| Formula | Symmetry | System | Method | Remark | Result | experimental value |
|---|---|---|---|---|---|---|
| Ti₃Ru₂Ir | I4/mmm | I4/mmm ordered phase, 67% dissimilar pairs | PBEsol | - | density of states within about 0.4 eV of the Fermi level 0.904 states/eV per atom; energy relative to the P4/mmm order -7.192 meV/atom | - |
| La₂MnPt₃As₄ | P4̄m2 | AFM, alternating (110) planes | PBEsol | - | density of states within about 0.4 eV of the Fermi level 0.447 states/eV per atom; largest spin moment on one atom 3.238 μB; energy relative to the ferromagnetic start -69.80 meV per Mn atom | - |
| Sr₂Ni₂SnSi₃ | Cm | - | PBEsol | - | density of states within about 0.4 eV of the Fermi level 0.449 states/eV per atom | - |
| Pb3GeSi10 | R3m | - | PBEsol | - | density of states within about 0.4 eV of the Fermi level 0.167 states/eV per atom | - |
| LiGe₂P₃ | Cm | - | MS2 | - | density of states within about 0.4 eV of the Fermi level 0.125 states/eV per atom | - |
| ReSnTeS2Se | Cm | - | HSE06 | - | density of states within about 0.4 eV of the Fermi level 0.276 states/eV per atom | - |
| Pb₃Zn₃SeTe₅ | P3m1 | constrained to the Cd₃Zn₃SeTe₅ lattice | r2SCAN | - | density of states within about 0.4 eV of the Fermi level 0.114 states/eV per atom | - |
| Zn₃TlFeO₆ | R3m | - | PBEsol | - | density of states within about 0.4 eV of the Fermi level 0.293 states/eV per atom; spin polarisation near the Fermi level -56.51 %; largest spin moment on one atom 2.418 μB | - |
| Pb8Te3SeH8 | C2/m | - | PBEsol | - | density of states within about 0.4 eV of the Fermi level 0.170 states/eV per atom | - |
| Rh10SnGe5 | Pm | -3% biaxial strain in the (001) plane | HSE06 | - | density of states within about 0.4 eV of the Fermi level 0.387 states/eV per atom | - |
| AlB2-type chromium diboride | - | under uniaxial strain of +1% in the [0001] direction | LDA | - | density of states within about 0.4 eV of the Fermi level 0.673 states/eV per atom; largest spin moment on one atom 1.425 μB | CrB2 (P6/mmm): ordered moment 0.5 μB (for Cr, in a cycloidal order, by neutron scattering, on a very thin sample) |
| MoMnAs | P4̄3m | under uniaxial strain of +1.5% in the [110] direction | HSE06 | - | density of states within about 0.4 eV of the Fermi level 0.192 states/eV per atom; energy relative to the unstrained cell 2.026 meV/atom; uniaxial stress, positive in tension 2.909 GPa | - |
| C₅Ge₄Si₇ | Pm | - | PBEsol | - | density of states within about 0.4 eV of the Fermi level 0.264 states/eV per atom | - |
| C12H12Br4CuN2 | P-1 | - | HSE06+D3(BJ) | doubtful: a missing or small moment may come from starting with too little spin, or none | density of states within about 0.4 eV of the Fermi level 0.070 states/eV per atom | - |
| Sc₆TaO₁₂ | R3̄ | - | r2SCAN | - | density of states within about 0.4 eV of the Fermi level 0.574 states/eV per atom | - |
| Ti₆Nb₃FeRu₂ | Cmmm | -4.5% strain along [100], no Poisson relaxation | HSE06 | - | density of states within about 0.4 eV of the Fermi level 0.531 states/eV per atom; energy relative to the unstrained cell 28.25 meV/atom; uniaxial stress, positive in tension -13.51 GPa | - |
| BaNbAs₂O₈ | P3̄m1 | - | PBEsol | - | density of states within about 0.4 eV of the Fermi level 0.228 states/eV per atom | - |
| MnCoNi₂ | Pmmm | +1.5% biaxial strain in (001), no Poisson relaxation | PBEsol | - | density of states within about 0.4 eV of the Fermi level 1.277 states/eV per atom; largest spin moment on one atom 2.959 μB; energy relative to the unstrained cell 7.013 meV/atom; mean in-plane stress, positive in tension 6.905 GPa | - |
| Fe₇Co₅PtNi | P4mm | - | r2SCAN | - | density of states within about 0.4 eV of the Fermi level 0.652 states/eV per atom; spin polarisation near the Fermi level -60.96 %; largest spin moment on one atom 3.141 μB | - |
| Nb₃TiSi₂Sn₂ | P3̄m1 | P3̄m1 ordered phase, 20% dissimilar pairs | optB88-vdW | - | density of states within about 0.4 eV of the Fermi level 0.547 states/eV per atom | - |
| HfTiAsSb | P3m1 | P3m1 ordered phase, 38% dissimilar pairs | PBEsol | - | density of states within about 0.4 eV of the Fermi level 0.468 states/eV per atom; energy relative to the P63mc order -117.5 meV/atom | - |
| HfZr₂Pt₄Ge₄ | Immm | at 8 GPa | rev-vdW-DF2 | doubtful: the average over energy may be far from the value at the Fermi level itself, and can even change the other way | density of states within about 0.4 eV of the Fermi level 0.342 states/eV per atom | - |
| Ti2Si2MoC5 | P3m1 | P3m1 order with 0% unlike pairs | vdW-DF3-opt1 | - | density of states within about 0.4 eV of the Fermi level 0.406 states/eV per atom | - |
| Ba₄TiRu₃O₁₂ | R3̄m | at 5 GPa | r2SCAN | doubtful: the average over energy may be far from the value at the Fermi level itself, and can even change the other way | density of states within about 0.4 eV of the Fermi level 0.297 states/eV per atom; spin polarisation near the Fermi level -53.10 % | - |
| Y₄SnPTe₂ | P2/m | P2/m ordered phase, 46% dissimilar pairs | r2SCAN | - | density of states within about 0.4 eV of the Fermi level 0.299 states/eV per atom | - |
| Nb₄CrB₆ | Cmmm | - | r2SCAN | - | density of states within about 0.4 eV of the Fermi level 0.271 states/eV per atom; spin polarisation near the Fermi level 26.43 %; largest spin moment on one atom 2.431 μB | - |
| URuB₄ | Cmmm | +3% strain along [001], no Poisson relaxation | HSE06 | - | density of states within about 0.4 eV of the Fermi level 0.316 states/eV per atom | - |
| Co₂₁Ga₂B₆ | Fm3̄m | at 2 GPa | r2SCAN | - | density of states within about 0.4 eV of the Fermi level 0.929 states/eV per atom; spin polarisation near the Fermi level -60.00 %; largest spin moment on one atom 2.033 μB | - |
| Ba₈InN₄ | R3̄m | - | PBEsol | doubtful: the average over energy may be far from the value at the Fermi level itself, and can even change the other way | density of states within about 0.4 eV of the Fermi level 0.598 states/eV per atom | - |
| BaNi₄O₇ | P6₃/m | constrained to the BaFe₄O₇ lattice | PBEsol | - | density of states within about 0.4 eV of the Fermi level 0.499 states/eV per atom; spin polarisation near the Fermi level -41.35 %; largest spin moment on one atom 1.361 μB | - |
| Mo₃Al₂C | P4₁32 | under uniaxial strain of -1.6% in the [111] direction | PBEsol | - | density of states within about 0.4 eV of the Fermi level 0.656 states/eV per atom; energy relative to the unstrained cell 3.587 meV/atom; uniaxial stress, positive in tension -5.506 GPa | - |
| TiW₂Mo₄Al | R3m | +2% strain along [0001], no Poisson relaxation | r2SCAN | - | density of states within about 0.4 eV of the Fermi level 0.826 states/eV per atom; energy relative to the unstrained cell 6.442 meV/atom; uniaxial stress, positive in tension 6.841 GPa | - |